Computed values

When the (110) surface of zinc-blende CdTe [F-43m] (7.0 Å film) is calculated with PBE0@PBE, the IP is 6.13 eV. When it is measured, the ionisation energy is 5.8 eV ((110) face).